DFT results

PdPt2Cl6 (space group C2/m) / r2SCAN+rVV10 / D$_{calc}$ 5.79 g/cm^3 / E$_{coh}$ 3.31 eV atom⁻¹
YCaNaF$_{6}$ (space group P312, trigonal) / DFT (r2SCAN) / volume 15.2 Å3/atom
ZnTe (space group P$\bar{4}$3n, cubic) / DFT-PBE / volume 27.2 Å3/atom; vs experiment: ZnTe (F-43m): volume = 28.08 Å³/atom (diffraction)
TiFe$_{2}$MnS$_{4}$ (space group P$\bar{4}$2m, tetragonal) / DFT (r2SCAN) / formation energy per atom -0.88 eV atom⁻¹
CH$_{2}$SCl$_{4}$ (space group P$\bar{1}$, triclinic) / r2SCAN+D4 / net magnetic moment μ 0.00 μB/atom
Rh$_{5}$GdH$_{4}$ (space group P1, triclinic) / DFT (r2SCAN) / volume 11.3 Å3/atom
Sn$_{2}$LiTe$_{3}$ (space group Immm, orthorhombic), spin polarisation off / DFT (r2SCAN) / volume 29.4 Å3/atom
CsSi$_{2}$N$_{3}$ (space group Ama2, orthorhombic) / a learned potential, on a structure that the potential relaxed and DFT didn't / V$_{MLIP}$ (MLIP-relaxed geometry, not DFT-relaxed) 13.78 Å3/atom / MLFF formation energy E$_{form}$ of the MLFF-optimised structure without DFT re-optimisation -0.720 eV atom⁻¹ / ML-potential decomposition energy (negative if stable, structure relaxed by the potential and not by DFT) 260 meV atom⁻¹
MgLi$_{2}$SiO$_{4}$ (space group I$\bar{4}$, tetragonal) / DFT-PBEsol / net magnetic moment μ 0.00 μB/atom
NbMnSi (space group P-62m) / DFT-PBE / calculated band gap 0.00 eV
AlLi$_{8}$As (space group R$\bar{3}$m, rhombohedral) / DFT-PBE / net magnetic moment μ 0.00 μB/atom
TcFeF$_{6}$ (space group R$\bar{3}$, rhombohedral) / DFT (r2SCAN) / bulk modulus B$_{0}$ 27 GPa
CrLuF$_{6}$ (space group Fm$\bar{3}$m, cubic) / a test of r2SCAN+U's magnetic order (no splitting calculated) / average altermagnetic spin splitting (HSE06) 0.000 eV
IrSi$_{3}$As$_{3}$ (space group R3c, rhombohedral) / DFT (r2SCAN) / D$_{calc}$ 6.33 g/cm^3 / energy relative to the most stable decomposition products 82 meV atom⁻¹ / E$_{coh}$ 4.52 eV atom⁻¹
cubic CdF$_{2}$ / r2SCAN+rVV10 / D$_{calc}$ 6.47 g/cm^3 / energy relative to the most stable decomposition products -869 meV atom⁻¹ / E$_{coh}$ 3.56 eV atom⁻¹; vs experiment: density = 6.33 g/cm³ (298 K), cohesive energy = 3.32 eV per atom (heats of formation)
Ni$_{3}$SbO$_{6}$ (space group P1, triclinic), transition: Néel / r2SCAN+U fit to orders, Monte Carlo / antiferromagnetic ordering temperature T_N by total-energy mapping 146 K
GdRbS$_{2}$ (space group R$\bar{3}$m, rhombohedral) / DFT-PBE / calculated band gap 1.96 eV; vs experiment: GdRbS2 (R-3m): optical gap = 3.86 eV (at room temperature, from photoluminescence excitation spectra, on an Eu-doped single crystal)
IrLa$_{2}$Si (space group Pmc2$_{1}$, orthorhombic) / DFT (r2SCAN) / calculated band gap 0.00 eV
AlLiRb$_{2}$F$_{6}$ (space group Fm$\bar{3}$m, cubic) / DD-r2SCANH with spin-orbit coupling / calculated band gap 13.89 eV
Na2H(OH) (space group Pnma) / DFT-PBE / bulk modulus B$_{0}$ 21 GPa
SrPbZr2S6 (space group Pmc21) / PBEsol, quasi-harmonic to first order / average linear thermal expansion coefficient at 300 K (PBEsol) 12.8 ppm/K / linear thermal expansivity α averaged from 300 K to 1000 K using the PBEsol functional 13.4 ppm/K / mode-averaged Grüneisen parameter at 300 K calculated with the PBEsol functional 1.72
alpha-PbO2-type GeO$_{2}$ (space group Pbcn, orthorhombic) / hybrid DFT (HSE06) / calculated band gap 4.07 eV; vs experiment: GeO2 (rutile, P42/mnm): band gap = 4.68 eV
Pb2SnBr6 (space group R-3m) / hybrid DFT (HSE06) / calculated minimum direct band gap 3.07 eV
FeCrO$_{4}$H$_{2}$ (space group Cc, monoclinic) / r2SCAN+U / D$_{calc}$ 4.46 g/cm^3 / energy relative to the most stable decomposition products 8 meV atom⁻¹